{"compound": "Cs6Co4O11", "space_group": "C2/m", "method": "r2SCAN+U", "largest atomic moment [μB]": 2.83, "magnetisation [T]": 0.00, "lead of parallel spins over the best other order [meV per magnetic atom]": -322}
{"compound": "L10 MnGa", "space_group": "P4/mmm", "method": "PBE", "computed band gap [eV]": 0.00}
{"compound": "HfTaP", "space_group": "Pnma", "method": "r²SCAN", "formation energy [eV/atom]": -1.06}
{"compound": "MgSn2F6", "space_group": "C2/c", "method": "r²SCAN", "density [g/cm³]": 3.43, "energy above competing phases [meV/atom]": 31, "cohesive energy [eV/atom]": 4.35}
{"compound": "YBS3", "space_group": "R-3c", "method": "r²SCAN", "density [g/cm³]": 2.95, "energy above competing phases [meV/atom]": 70, "cohesive energy [eV/atom]": 5.22}
{"compound": "Cs2Na2TeSe", "space_group": "P4mm", "method": "HSE06", "computed least direct gap [eV]": 2.90}
{"compound": "BiO(IO3) (bismuth oxide iodate)", "space_group": "P2_1", "method": "HSE06", "computed least direct gap [eV]": 4.46, "density [g/cm³]": 6.79, "energy above competing phases [meV/atom]": 65}
{"compound": "BaSrHf2O6", "space_group": "Pmc2_1", "method": "r²SCAN", "formation energy [eV/atom]": -3.64}
{"compound": "LaCo2As2", "space_group": "I4/mmm", "method": "r²SCAN", "formation energy [eV/atom]": -0.76}
{"compound": "AlOCl (aluminum oxide chloride)", "space_group": "Pmmn", "method": "HSE06+D3", "electronic permittivity": 2.93, "lowest optical vibration at Γ [cm⁻¹]": 127, "highest vibration at Γ, with the longitudinal shift [cm⁻¹]": 832}
{"compound": "YAc3Te6", "space_group": "P21/m", "method": "HSE06", "computed least direct gap [eV]": 0.84}
{"compound": "Li2GaVO4", "space_group": "I-4m2", "method": "r²SCAN", "net magnetic moment [μB/atom]": 0.25}
{"compound": "PbBrCl (lead chlorobromide)", "space_group": "Pnma", "method": "a fit to the RPA's screening (on r2SCAN's bands)", "inverse range of the screening [Å⁻¹]": 1.23}
{"compound": "Ta2Ni7Ga3", "space_group": "P-3m1", "method": "r²SCAN", "formation energy [eV/atom]": -0.30}
{"compound": "Sr(OH)2 (strontium hydroxide)", "space_group": "Cm", "method": "r2SCAN+rVV10", "volume [Å³/atom]": 11.6}
{"compound": "monoclinic gadolinium(III) oxide", "space_group": "C2/m", "method": "PBE", "largest atomic moment [μB]": 6.78, "magnetisation [T]": 0.00, "lead of parallel spins over the best other order [meV per magnetic atom]": -8}
{"compound": "BOBr", "space_group": "P6_3/m", "method": "r²SCAN", "net magnetic moment [μB/atom]": 0.00}
{"compound": "LiMoCl4", "space_group": "P2/c", "method": "r2SCAN+rVV10", "formation energy [eV/atom]": -1.54}
{"compound": "Rb2Be2Si2O7", "space_group": "Pnn2", "method": "an optimally tuned hybrid (PBE-based, with a spin-orbit correction)", "computed excess of the least direct gap over the band gap, by the optimally tuned hybrid [eV]": 0.00}
{"compound": "Na2CaFe2O5", "space_group": "C2", "method": "r2SCAN+U", "density [g/cm³]": 4.15}
{"compound": "NaMnGa2As", "space_group": "P4/nmm", "method": "PBE", "density [g/cm³]": 4.89, "energy above competing phases [meV/atom]": 100, "cohesive energy [eV/atom]": 2.85, "states at Fermi level [per eV per atom]": 0.37}
{"compound": "Li4Ba3Ti2N6", "space_group": "P2_1/c", "method": "r2SCANh", "formation energy [eV/atom]": -1.05}
{"compound": "Li2Mn(OH)6", "space_group": "P31c", "method": "r2SCAN+rVV10", "density [g/cm³]": 2.71, "energy above competing phases [meV/atom]": 60, "cohesive energy [eV/atom]": 4.02}
{"compound": "LiMnCrO4", "space_group": "Imma", "method": "PBEsol, harmonic", "lowest optical phonon at Γ (negative if imaginary) by PBEsol [cm⁻¹]": 189, "highest phonon at Γ without the LO shift by PBEsol [cm⁻¹]": 637, "lowest phonon among the waves that double the cell (negative if imaginary) by PBEsol [cm⁻¹]": 97, "most imaginary phonon (negative, or 0 if there is none) by PBEsol [cm⁻¹]": 0, "top of the phonon spectrum by PBEsol [cm⁻¹]": 656, "mean phonon frequency by PBEsol [cm⁻¹]": 416}
{"compound": "AgCrSe2 (silver chromium diselenide)", "space_group": "P6_3mc", "method": "r²SCAN", "volume [Å³/atom]": 21.2, "expt.": "AgCrSe2 (R3m): volume = 20.74 Å³/atom (300 K, diffraction)"}
{"compound": "LiCaBi", "space_group": "P-62m", "method": "HSE06", "computed least direct gap [eV]": 1.18, "density [g/cm³]": 5.35, "energy above competing phases [meV/atom]": 7}
{"compound": "C2N2S", "space_group": "Cmcm", "method": "r2SCAN+D4", "formation energy [eV/atom]": 0.65}
{"compound": "ScOsSi", "space_group": "P-62m", "method": "r²SCAN", "density [g/cm³]": 9.52, "cohesive energy [eV/atom]": 6.49, "states at Fermi level [per eV per atom]": 0.22}
{"compound": "VW2Ir4Ga", "space_group": "Pmm2", "method": "r²SCAN", "bulk modulus [GPa]": 298}
{"compound": "Os2NbAl", "space_group": "Fm-3m", "method": "r²SCAN", "bulk modulus [GPa]": 279}
{"compound": "Co2Ga2Se2S3", "space_group": "P-3m1", "method": "r²SCAN", "computed least direct gap [eV]": 1.05}
{"compound": "Li3AgGe", "space_group": "P-6m2", "method": "r2SCAN+rVV10", "density [g/cm³]": 4.25, "cohesive energy [eV/atom]": 2.68, "states at Fermi level [per eV per atom]": 0.322}